Calculated properties

formula & space group & system & measured & functional & remark & result \\
\hline
InGa5Te6 & - & sheet, +2.4% biaxial strain in its plane & - & DFT (r2SCAN) & - & theoretical smallest direct gap 1.706 eV \\
Hf3ZrS8 & I-42m & - & - & DFT (PBEsol) & - & theoretical band gap 0.93 eV \\
Pb2CGe & #156 & - & - & BLYP & - & theoretical band gap 0.00 eV \\
SbB2N3 & Amm2 & - & - & rev-vdW-DF2 & doubtful & density of states within about 0.4 eV of the Fermi level 0.104 states/eV per atom \\
Ta5Ge3 & I4/mcm & -1% biaxial strain in the (001) plane & unstrained Ta5Ge3 (α, I4/mcm): a = 6.599, c = 12.01 Å & DFT (r2SCAN) & - & lattice constant a 6.564 Å; lattice constant c 12.13 Å; density 14.27 g/cm³; mean distance to the nearest neighbour 2.618 Å; shortest distance from Ta to its first shell of neighbours 2.552 Å; longest distance from Ta to its first shell of neighbours 3.142 Å \\
Ba3ZrTi2O9 & #99 & - & - & DFT (PBEsol) & - & electron effective mass 0.64 electron masses \\
ordered Sc0.6In0.2Ga0.2N & #107 & [001] axis strained uniaxially by -0.5% & - & DFT (PBE) & - & theoretical band gap 0.51 eV \\
ordered Zr0.5Ti0.5O2 & #119 & - & Zr0.5Ti0.5O2 (alloy, Pbcn): band gap 3.65 eV (diffuse reflectance at room temperature) & hybrid DFT (HSE06) & - & theoretical band gap 3.75 eV \\